Computed values

In2MnTeO8 (Cmmm), (100)-oriented surface, film 9.9 angstroms in thickness / DFT-PBEsol / largest atomic spin magnetic moment 2.200 μB
Ag2Cr2SiS6 (C2/m), (010)-oriented surface, film 5.1 angstroms in thickness / WC (remark: not the ground state) / largest atomic spin magnetic moment 3.144 μB
ErSeO3Cl (Pnma) / DFT-PBEsol / largest atomic spin magnetic moment 2.865 μB
ilmenite nickel titanate (R-3) / LDA+U (remark: not the ground state) / largest atomic spin magnetic moment 1.711 μB [measured: ordered moment = 2.25 μB (for Ni)]
CoNi3 (I4/mmm) / HISS / largest atomic spin magnetic moment 2.278 μB [measured: CoNi3 (Fm-3m): ordered moment = 1.9 μB (for Co, neutron diffraction)]
6H-Ba3SrTa2O9, neutral barium vacancy defect (VBa) (6-fold site), 30-site supercell / PBEsol+SOC / largest atomic spin magnetic moment 0.279 μB / max. abs. orbital moment on a single atom 0.039 μB
MnCoTe2 (P-4m2), sheet, 1 layer / rVV10 (remark: doubtful: the cells may be in different spin or electronic states, so their differences needn't come from the stated change) / largest atomic spin magnetic moment 2.758 μB
Cs2MnBr6 (Fm-3m) / r2SCAN+rVV10 / largest atomic spin magnetic moment 3.273 μB
silica (P1), niobium incorporated on the silicon sublattice (NbSi) (site 2 of 4), doped with 12.5% niobium / DD-RSH-CAM (remark: doubtful: differences from other cells or methods may come from unequal k-meshes, smearings or other settings) / largest atomic spin magnetic moment 0.514 μB
KRbU2O6 (Fm-3m) / PBEsol+SOC (remark: doubtful: the moment doesn't fit the electron count, so bands are partly filled on this k-mesh) / largest atomic spin magnetic moment 0.819 μB / max. abs. orbital moment on a single atom 0.986 μB
wolframite-type nickel molybdate / r2SCAN+rVV10 (remark: not the ground state) / largest atomic spin magnetic moment 1.649 μB [measured: NiMoO4 (C2/m): ordered moment = 1.45 μB (for Ni, 1.5 K, neutron powder diffraction)]
MgSnGe2O6 (R3), bismuth incorporated on the germanium sublattice (BiGe) (site 2 of 2), 1 out of 8 / HLE16 / largest atomic spin magnetic moment 0.103 μB